4H-SnS₂, uniaxially strained by +2% along [112̄0]
functional: r2SCAN+D3(BJ)
mean atomic volume: 23.2 Å³/atom

Zr3Rh2Cu [P4/mmm]
functional: SevenNet-0 (machine-learned potential)
lowest optical-branch frequency at the BZ center (negative for an imaginary mode): 39.75 1/cm

rhombohedral SrGa₂AsPO₇ [#146]
functional: DFT-HSE06
enthalpy of formation: -2.06 eV per atom

monoclinic ZnCdHg₄S₂Se₄ [#8]
functional: PET-OMat-S (machine-learned potential)
mean atomic volume: 28.0 Å³/atom

trigonal TiReS₄ [#164], at 3 GPa
functional: rev-vdW-DF2
mean atomic volume: 17.3 Å³/atom

orthorhombic PdNiCuIn [#47]
functional: DFT-PBEsol
mean atomic volume: 13.9 Å³/atom

monoclinic C₂CuN₂Se₂ [#14], keeping the C₂HgN₂Se₂ lattice
functional: r2SCAN+D3(BJ)
average nearest-neighbor distance ⟨d_NN⟩: 1.520 angstrom
average distance from the Cu site to its 4 nearest neighbors: 2.542 angstrom

cubic Ti₆IrBi [#200]
functional: DFT-HSE06
mean atomic volume: 16.8 Å³/atom

triclinic C₁₁H₁₂FIN₄O₃ [#1], at 1 GPa
functional: rVV10
electron effective mass m*: 1.83 m₀

tetragonal Hf₅Mn₄Co [#123]
functional: MACE-MPA-0 (machine-learned potential)
C44: 74.21 GPa
Poisson's ratio ν_H in the Hill approximation: 0.254
polycrystalline longitudinal sound velocity: 4.388 km/s
transverse acoustic velocity v_T in polycrystalline form: 2.522 km/s
Debye temperature Θ_D from the average sound velocity: 332.4 K

cubic FeCo₄Pt [#216]
functional: TM
mean atomic volume: 11.7 Å³/atom

monoclinic Y₅HfN₆ [#12], at 5 GPa
functional: DFT-PBEsol
DOS within ~0.4 eV of E_F: 0.119 states/eV per atom

orthorhombic ordered Ta₁.₅Nb₁.₅W [#44]
functional: DFT-PBEsol
mean atomic volume: 17.0 Å³/atom

chlorothiazide form I (C₇H₆ClN₃O₄S₂), (001) biaxial strain, ε = +1%
functional: PET-OMAD-S+D3(BJ) (machine-learned potential)
mean atomic volume: 11.2 Å³/atom
lab value: unstrained C7H6ClN3O4S2 (P1): volume 11.34 Å³/atom (130 K, diffraction)

trigonal InAl₂N₂Sb [#156]
functional: RPA@r2SCAN
enthalpy of formation: -0.24 eV per atom

tetragonal ordered ScIr₂Sn₀.₅Ge₀.₅ [#129]
functional: DFT-PBEsol
mean atomic volume: 15.6 Å³/atom